Simulation summary

With OFR2, we obtain for half-Heusler ZrNiSn (No. 216) a cell parameter a of 6.090 angstrom. Measurements on it find a = 6.108 Å (laboratory powder XRD).
Calculations on chalcopyrite CuAlSe2 with DFT (PBE) yield a V/N of 22 A^3/atom. As measured, it has a volume of 21.54 Å³/atom (diffraction).
Calculations on geversite (PtSb2) with RPBE yield a C33 of 196 GPa, a C44 of 41.5 GPa and a C66 of 41.5 GPa. When it is measured, the C44 is 59 GPa (pyrite, single crystal, 298 K, ultrasonic pulse-echo).
With HSEsol, we obtain for Cs2CuCl4 (No. 62) a cell parameter a of 9.736 angstrom, a unit-cell parameter b of 7.552 angstrom and a lattice constant c of 12.220 angstrom. Experiment gives it a = 9.65, b = 7.48, c = 12.35 Å (orthorhombic, 0.3 K, Pnma setting, quoted from earlier diffraction work, on the paper's own axes).